Calculated properties

KFe2As2 (I4/mmm, #139) by PBE -> volume 20 Å^3/atom
Fe3Ni (Cmmm, #65) by PBEsol -> volume 11 Å^3/atom
MnFeO2 (I4_1/amd, #141) by PET-OMat-S (machine-learned potential) -> volume 11 Å^3/atom
Ga5P2As3 (Imm2) by PBE+D3(BJ) -> volume 22 Å^3/atom
ZnSn2O5 (Cmcm, #63) by PBE -> volume 14 Å^3/atom
BeHgZnTe3 (Cm, #8) by PBEsol -> volume 28 Å^3/atom
Hf2TaC3 (Immm, #71) by r2SCAN -> volume 12 Å^3/atom
ordered GaP0.75As0.25 (Cm, #8) by PET-OMat-S (machine-learned potential) -> volume 22 Å^3/atom
ordered Al0.75In0.25Sb (P-43m, #215) by PBEsol -> volume 31 Å^3/atom
Hf4Ti4C5 (C2/m, #12) by r2SCAN -> volume 14 Å^3/atom
chalcopyrite copper indium diselenide (I-42d, #122) by PBEsol -> volume 24 Å^3/atom [experimental value: volume 24.24 Å³/atom (diffraction)]
Ce3HfO8 (Pm-3m) by PBE -> volume 13 Å^3/atom